V₂CP MAX phase was studied in r²SCAN, where its density of states within about 0.2 eV of the Fermi level equals 0.404 states/eV per atom.

ordered InP₀.₄As₀.₆ (R3m) was studied in PBEsol, where its elastic constant C44 equals 24.95 GPa, its Poisson's ratio (Hill average) equals 0.294, its Vickers hardness (empirical estimate) equals 4.291 GPa, its longitudinal speed of sound in a polycrystal equals 4.294 km/s, its transverse speed of sound in a polycrystal equals 2.319 km/s and its elastic Debye temperature equals 256.7 K.

Within PBEsol, CoPtSi₂ (Pmc2₁) is found to have a calculated band gap of 0.00 eV.

ordered Mg₀.₂₅Hg₀.₂₅Zn₀.₅Te (P3m1) was studied in PBEsol, where its volume equals 30.8 Å³ per atom.

Sr₃Ti₂ZrO₉ (P3̄m1) (biaxial ε_∥ = +2.4%, (0001) plane) was studied in PET-OMAD-S+D3(BJ) (machine-learned potential), where its energy relative to the unstrained cell equals 13.98 meV/atom and its mean in-plane stress, positive in tension equals 7.456 GPa.

CsLuSe₂ (P3̄m1) was studied in PBEsol (remark: without LO-TO splitting), where its top optical phonon equals 171 cm⁻¹.

Within PBEsol, Ta₂W₂Cu (C2/m) is found to have an energy of formation of 0.18 eV per atom.

Within BEEF-vdW, CuNiGe₃O₈ (Cm) (biaxial ε_∥ = -2.25%, (100) plane) is found to have a volume of 10.5 Å³ per atom.

Lu₄SnN₂S (P6̄m2) was studied in HSE06, where its volume equals 17.8 Å³ per atom.

ordered Pb₂TeBr₁.₅Cl₀.₅ (Cm) was studied in rVV10, where its mean electron mass equals 0.22 electron masses.

Within LDA, RuWN (Imma) is found to have a volume of 11.4 Å³ per atom.

Within SevenNet-l3i5 (machine-learned potential), ordered Mg₀.₇₅Zn₀.₂₅O (P6̄m2) is found to have a volume of 11.5 Å³ per atom.

Within HSE06, Ag₂PbSiS₂Se₂ (Fmm2) is found to have an energy of formation of -0.47 eV per atom.

Within r2SCAN-L, Sr₃ZnO (Pm3̄m) is found to have an energy of formation of -1.15 eV per atom.

InSc (P4/mmm) was studied in PET-OMat-S (machine-learned potential), where its energy of formation equals -0.44 eV per atom.

Hf₆MoW₂Pd₃ (Cmmm) was studied in PBEsol (remark: doubtful: it relaxed to a cell whose proportions differ from the given one's by over 8%), where its longitudinal speed of sound in a polycrystal equals 4.228 km/s, its transverse speed of sound in a polycrystal equals 2.106 km/s and its elastic Debye temperature equals 269.9 K.

Sc₂PdCu₂ (I4/mmm) was studied in SevenNet-l3i5 (machine-learned potential), where its elastic constant C44 equals 28.68 GPa, its Poisson's ratio (Hill average) equals 0.395, its longitudinal speed of sound in a polycrystal equals 4.772 km/s, its transverse speed of sound in a polycrystal equals 1.989 km/s and its elastic Debye temperature equals 263.5 K.

ordered K₀.₅Na₀.₅BaBr₃ (R3) (biaxial ε_∥ = +1.5%, (0001) plane) was studied in PBEsol, where its static permittivity equals 6.4.

Within PBEsol, Zn₂AuCu (P4/mmm) is found to have a volume of 13.8 Å³ per atom. In experiments on Zn2AuCu (Fm-3m), the volume is 14.38 Å³/atom (diffraction).

Sn₄CGe₃ (Amm2) was studied in mBEEF, where its density of states within about 0.4 eV of the Fermi level equals 0.257 states/eV per atom.

ordered In₀.₇₅Ga₀.₂₅BiS (P1) was studied in HSE06+D3(BJ), where its calculated band gap equals 0.79 eV.

BaIn₂Te₄ (I422) was studied in r2SCAN+SOC, where its volume equals 38.6 Å³ per atom.

Ni₂WCu (P4/mmm) was studied in r²SCAN, where its density equals 12.56 g/cm³, its mean distance to the nearest neighbour equals 2.507 Å, its lattice constant a equals 2.663 Å, its lattice constant c equals 6.801 Å and its mean distance from the Ni site to its 14 nearest neighbours equals 2.697 Å.

Pd4Ge (P2/m) was studied in HSE06, where its density of states within about 0.4 eV of the Fermi level equals 0.310 states/eV per atom.

Within PBEsol+SOC, Mg₂RuGa (Imm2) is found to have a calculated band gap of 0.00 eV.

Within r2SCAN+rVV10, CaTl2GeSe4 (I-42m) is found to have a hole mass (harmonic mean over directions) of 0.456 m_e.

Within PBEsol, Li₄AgCl₅ (R3̄m) is found to have an elastic Debye temperature of 299.8 K.

Within CHGNet 0.3.0 (machine-learned potential), ordered Zr₀.₅Hf₀.₅C (R3m) is found to have a volume of 16.2 Å³ per atom.

ordered Sb₂Te₀.₅Se₂.₅ (Cm) was studied in LDA, where its energy of formation equals -0.22 eV per atom.

Heusler Co2MnGa (Fm-3m) (+2% biaxial strain in the (111) plane, other dimensions held) was studied in r²SCAN, where its density of states within about 0.2 eV of the Fermi level equals 0.860 states/eV per atom, its mean Fermi velocity equals 2.247 10⁵ m/s, its spin polarisation near the Fermi level equals -11.81 %, its largest spin moment on one atom equals 3.119 μB, its energy relative to the unstrained cell equals 13.31 meV/atom and its mean in-plane stress, positive in tension equals 8.184 GPa. In the lab, unstrained Co2MnGa (L21, Fm-3m) shows an ordered moment of 3 μB (for Mn).

Within HSE06, MgO2 (Pa-3) (-1.5% biaxial strain in the (001) plane) is found to have a density of 3.382 g/cm³, a mean distance to the nearest neighbour of 1.655 Å, a shortest distance from O to its first shell of neighbours of 1.456 Å, a longest distance from O to its first shell of neighbours of 1.456 Å and a strain normal to the (001) plane of 0.933 %. When unstrained MgO2 (Pa-3) is measured, the density is 3.3 g/cm³.

Within PBEsol, TiTa₂C₂ (Immm) is found to have a density of states within about 0.2 eV of the Fermi level of 0.472 states/eV per atom, a shear modulus (Hill average) of 125.9 GPa, a Young's modulus (Hill average) of 319.3 GPa, a Poisson's ratio (Hill average) of 0.268, a longitudinal speed of sound in a polycrystal of 5.867 km/s and a transverse speed of sound in a polycrystal of 3.304 km/s.